{"formula": "SrTiO3", "sg": "R3m", "xc": "BLYP", "hole mass (harmonic mean over directions) [m_e]": 1.454}
{"formula": "HfNb3O8", "sg": "Pmmm", "case": "+0.8% biaxial strain in the (001) plane", "xc": "GGA-PBEsol", "volume [Å³ per atom]": 12.0}
{"formula": "CoNiCu2", "sg": "Pmm2, No. 25", "case": "uniaxial [001] strain of +1.5%, laterally clamped", "xc": "DFT-LDA", "theoretical band gap [eV]": 0.00}
{"formula": "Sn2Ge3Se3Te2", "sg": "R3m, No. 160", "xc": "GGA-PBE", "mean electron mass [electron masses]": 0.39}
{"formula": "K2CuFeH6", "sg": "P4/mmm, No. 123", "xc": "GGA-PBEsol", "density of states within about 0.2 eV of the Fermi level [states/eV per atom]": 0.468, "spin polarisation near the Fermi level [%]": -79.01, "largest spin moment on one atom [μB]": 2.073}
{"formula": "anatase titania", "case": "biaxially strained by -1.2% in the (001) plane", "experimental value": "unstrained TiO2 (anatase, I41/amd): hole mass = 0.8 m_e", "xc": "GGA-PBE", "hole mass (harmonic mean over directions) [m_e]": 1.546, "energy relative to the unstrained cell [meV/atom]": 2.793, "mean in-plane stress, positive in tension [GPa]": -3.073}
{"formula": "Ta2ZnSn", "sg": "Pmmm, No. 47", "case": "biaxially strained by +1.6% in the (001) plane", "xc": "GGA-PBE", "volume [Å³ per atom]": 18.6}
{"formula": "tetragonal PbTiO3", "sg": "P4mm", "experimental value": "highest zone-centre phonon = 794 cm⁻¹ (tetragonal, single crystal, A1(LO3) mode, Raman)", "xc": "PBEsol+U", "remark": "without LO-TO splitting", "top optical phonon [cm⁻¹]": 564}
{"formula": "CaHgH3", "sg": "R3c, No. 161", "xc": "r²SCAN", "theoretical band gap [eV]": 0.00}
{"formula": "Pb4IBr7", "sg": "Cm", "xc": "AM05", "energy of formation [eV per atom]": -0.98}
{"formula": "TmFe9Cu2", "sg": "R-3m, No. 166", "xc": "GGA-PBE", "volume [Å³ per atom]": 13.0}
{"formula": "CdHgZnS3", "sg": "Cm, No. 8", "xc": "GGA-PBE", "volume [Å³ per atom]": 24.2}
{"formula": "SiP", "case": "sheet", "xc": "GGA-PBEsol", "electron affinity [eV]": 4.09}
{"formula": "NbWMo2S8", "sg": "Imm2, No. 44", "case": "biaxially strained by -1.5% in the (010) plane", "xc": "PBE+D3(BJ)", "theoretical band gap [eV]": 0.00}
{"formula": "BaSrSi4", "sg": "I-4m2", "case": "-0.75% biaxial strain in the (001) plane", "xc": "GGA-PBEsol", "volume [Å³ per atom]": 23.2}
{"formula": "In3Se2S", "case": "two-dimensional (2D) nanosheet", "xc": "PBEsol+D3(BJ)", "remark": "doubtful", "electron affinity [eV]": 4.45}
{"formula": "TaVO5", "sg": "Pm", "case": "at 4.5 GPa", "xc": "GGA-PBE", "theoretical smallest direct gap [eV]": 1.363}
{"formula": "Pb2SSe", "sg": "R-3m, No. 166", "xc": "GGA-PBEsol", "lattice constant a [Å]": 4.244, "lattice constant c [Å]": 20.79, "density [g/cm³]": 8.073, "mean distance to the nearest neighbour [Å]": 2.982}
{"formula": "TiGeO4", "sg": "Cmmm", "case": "on the lattice of SnGeO4", "xc": "HSE", "theoretical smallest direct gap [eV]": 2.385}
{"formula": "PbHgSe2", "sg": "P-4m2", "xc": "GGA-PBE", "volume [Å³ per atom]": 35.7}
{"formula": "Sn3Ge4Si5", "sg": "P3m1, No. 156", "xc": "GFN1-xTB (tight binding)", "bulk modulus [GPa]": 64}
{"formula": "lutetium pyrosilicate (Lu2Si2O7)", "sg": "Fd-3m, No. 227", "case": "uniaxial [110] strain of +1%, laterally clamped", "xc": "GGA-PBEsol", "remark": "doubtful", "mean electron mass [electron masses]": 1.16}
{"formula": "TaSbO5", "sg": "Amm2, No. 38", "xc": "GGA-PBE", "volume [Å³ per atom]": 14.1}
{"formula": "TaNbAl6", "sg": "P4/mmm, No. 123", "case": "biaxially strained by -1% in the (001) plane", "xc": "GGA-PBEsol", "strain normal to the (001) plane [%]": 0.376}
{"formula": "cubic Cs3Sb", "sg": "Fm-3m", "experimental value": "Cs3Sb (alloy, Fd-3m): band gap = 1.6 eV (300 K)", "xc": "GW (G₀W₀@PBEsol)", "theoretical smallest direct gap [eV]": 1.654}
{"formula": "SiGeO4", "sg": "Cmmm, No. 65", "case": "+3% uniaxial deformation along [001]", "xc": "GW (G₀W₀@LDA)", "theoretical smallest direct gap [eV]": 4.611}
{"formula": "CdSnO2", "sg": "P4/nmm", "case": "at 1 GPa", "xc": "PBE+D3(BJ)", "theoretical band gap [eV]": 1.01}
{"formula": "TiSi2O6", "sg": "C2, No. 5", "xc": "GGA-PBE", "hole mass (harmonic mean over directions) [m_e]": 2.671}
{"formula": "Na2La2SbCl5", "sg": "I4/mmm", "case": "at 6 GPa", "xc": "PBE+D3(BJ)", "change in volume [%]": -16.92}
{"formula": "rhombohedral perovskite lanthanum aluminum oxide", "case": "at the lattice parameters of YAlO3", "xc": "GGA-PBEsol", "mean distance to the nearest neighbour [Å]": 1.977, "mean distance from the La site to its 3 nearest neighbours [Å]": 2.483}
{"formula": "WSSe", "sg": "P-6m2", "case": "-0.8% biaxial strain in the (0001) plane", "xc": "PBE+D3(BJ)", "lattice constant a [Å]": 3.187, "lattice constant c [Å]": 24.99, "density [g/cm³]": 8.909, "mean distance to the nearest neighbour [Å]": 2.457, "shortest distance from W to its first shell of neighbours [Å]": 2.407, "longest distance from W to its first shell of neighbours [Å]": 2.525}
{"formula": "GeSi2", "sg": "Imm2, No. 44", "xc": "GFN1-xTB (tight binding)", "theoretical band gap [eV]": 0.35}